Zr2VAl3 (space group R-3m, rhombohedral), collinear AFM, moments changing sign from one (10-10) plane to the next by PBEsol -> net magnetic moment 0.00 μB/atom
C6H8O2 (space group C2/c) by PET-OMat-S+D3(BJ) (machine-learned potential) -> lowest optical phonon at the zone centre (negative if imaginary) 39.07 cm⁻¹
SrCaY4O8 (space group Amm2, orthorhombic) by PET-OMAD-S (machine-learned potential) -> volume 14.2 Å³/atom
Ni2Te3 (space group R-3, rhombohedral) by LDA -> density of states within about 0.2 eV of the Fermi level 0.559 states/eV per atom
Pb5Ge4Si7 (space group Pm), +5.4% shear strain between [010] and [001] by BEEF-vdW -> density of states within about 0.4 eV of the Fermi level 0.229 states/eV per atom
MgRh2Zn3Si2 (space group P3m1, trigonal) by HSE06 (remark: doubtful: it includes the strain energy of another functional's geometry) -> formation energy -0.58 eV/atom
BaVAs2O8 (space group C2/m, monoclinic) by PBEsol+DMFT -> largest lasting moment of a d shell in the paramagnet 0.993 μB, largest instantaneous moment of a d shell 1.527 μB
Sb2Ga2SSe5 (space group Cm, monoclinic), uniaxial strain ∥ [001]: +1.5% by r2SCAN+D4 -> theoretical band gap 0.53 eV
Pb4Sb6S13 (space group P1, triclinic), at 0.5 GPa by rVV10 -> theoretical band gap 0.96 eV
Ta7Co (space group Pm-3, cubic) by HSE06 -> density of states within about 0.2 eV of the Fermi level 0.563 states/eV per atom
Sn2S3Se (space group Pm) by TM (remark: doubtful: it includes the strain energy of another functional's geometry) -> energy relative to the P-1 order 1.511 meV/atom
KSbSeTe (space group R3m, rhombohedral) by r2SCAN -> volume 32.5 Å³/atom
La4NiPt3Sn2 (space group Cm, monoclinic), +1% biaxial strain parallel to (010) by PBEsol -> density of states within about 0.2 eV of the Fermi level 0.670 states/eV per atom, energy relative to the unstrained cell 1.503 meV/atom, mean in-plane stress, positive in tension 1.027 GPa
Mg2LaSmCu4 (space group P-6m2), -1% uniaxial strain along [0001] by PBEsol -> lattice constant a 4.587 Å, lattice constant c 8.553 Å, density 6.309 g/cm³, mean distance to the nearest neighbour 2.774 Å, shortest distance from Sm to its first shell of neighbours 2.834 Å, longest distance from Sm to its first shell of neighbours 3.356 Å
OsIn3 (space group P42/mnm) by r2SCAN+rVV10 -> theoretical smallest direct gap 0.862 eV
BaBiSbO6 (space group P312, trigonal) by HSE06 -> volume 16.6 Å³/atom
Ti2NbCu12 (space group I4/m, tetragonal) by PET-OMat-S (machine-learned potential) -> volume 12.8 Å³/atom
Ta3Nb2Fe (space group Cmmm), spins alternating (110) planes by HSE06 -> net magnetic moment 0.00 μB/atom
InSe (space group P63/mmc), started as wurtzite by optB86b-vdW (remark: doubtful: it includes the strain energy of another functional's geometry) -> formation energy -0.32 eV/atom; vs observed: InSe (R3m): formation enthalpy -118 kJ/mol (at 298 K)
LiBSe2 (space group I-42d, tetragonal), uniaxial strain ∥ [001]: -0.5% by HSE06 -> lattice constant a 5.659 Å, lattice constant c 8.761 Å, density 4.159 g/cm³, mean distance to the nearest neighbour 2.184 Å, shortest distance from Li to its first shell of neighbours 2.535 Å, longest distance from Li to its first shell of neighbours 2.535 Å
V2WSi6 (space group C222, orthorhombic), uniaxial strain ∥ [001]: -2% by PBEsol -> density of states within about 0.2 eV of the Fermi level 0.413 states/eV per atom, uniaxial stress, positive in tension -9.124 GPa
MgRhCo2C (space group P4/mmm, tetragonal), +2.25% biaxial strain parallel to (001) by PBEsol -> volume 11.6 Å³/atom
Ta4SnC2Se (space group P-6m2, hexagonal), uniaxial [1-100] strain of +3%, laterally clamped by PBEsol (remark: doubtful) -> energy relative to the unstrained cell 11.79 meV/atom
HfAlN (space group P4/nmm) by HSE06 -> formation energy -1.01 eV/atom